Simulation summary

When orthorhombic ClISn (space group Pnma) is calculated with HSE06+D3, the volume per atom is 29.8 Å³/atom.

We ran HSE06 with spin-orbit coupling on orthorhombic MgSnSr (space group Pnma) and found that its HSE06 band gap including spin–orbit coupling is 0.00 eV, its signed inversion gap at the HSE06 level (positive if normal, negative if inverted) is 1.22 eV and its topological gap (HSE06) is 0.00 eV.

When ZnCl2 (P21/c) is measured, the volume is 25.10 Å³/atom (diffraction). When HgI2-type zinc(II) chloride is calculated with r2SCAN+D4, the volume per atom is 24.0 Å³/atom.

We ran r2SCAN on Bi2GaReO8 (space group Amm2) and found that its volume per atom is 16.1 Å³/atom.